Simulation summary

PtAl6 (C2/m) by PBEsol (remark: without LO-TO splitting) -> top zone-centre optical mode 365 cm⁻¹
nickel monogermanide (P4/nmm), (110) biaxial strain, ε = -3% by r²SCAN (remark: without LO-TO splitting) -> top zone-centre optical mode 339 cm⁻¹
In4NP3 (P3m1) by GFN1-xTB (tight binding) (remark: without LO-TO splitting) -> top zone-centre optical mode 418 cm⁻¹
Au4Al3 (I4/mmm) by PBEsol (remark: without LO-TO splitting) -> top zone-centre optical mode 348 cm⁻¹
Pd2Ga3 (P-3m1) by SG4 (remark: without LO-TO splitting) -> top zone-centre optical mode 225 cm⁻¹
TaAlSeCl4 (C2), in the TaGaSeCl4 lattice by r²SCAN (remark: without LO-TO splitting) -> top zone-centre optical mode 354 cm⁻¹
RbC2N2Br (C2/m), -2.25% biaxial strain in the (001) plane by PBEsol (remark: without LO-TO splitting) -> top zone-centre optical mode 2140 cm⁻¹
RbZn2BO3Br2 (R32) by SevenNet-l3i5 (machine-learned potential) (remark: without LO-TO splitting) -> top zone-centre optical mode 1206 cm⁻¹
AgCd2InS4 (I-42m), at 6 GPa by PBEsol (remark: without LO-TO splitting) -> top zone-centre optical mode 343 cm⁻¹
C40 chromium disilicide (P6222) by PBEsol (remark: without LO-TO splitting) -> top zone-centre optical mode 483 cm⁻¹ [experiment: highest zone-centre phonon 456 cm⁻¹ (single crystal, 295 K, circularly polarised Raman)]
Nb5Ta (C2/m) by r²SCAN (remark: without LO-TO splitting) -> top zone-centre optical mode 191 cm⁻¹
Cd2Hg2ZnS5 (I-4m2), -1% biaxial strain in the (001) plane by Stillinger-Weber (force field) (remark: without LO-TO splitting) -> top zone-centre optical mode 435 cm⁻¹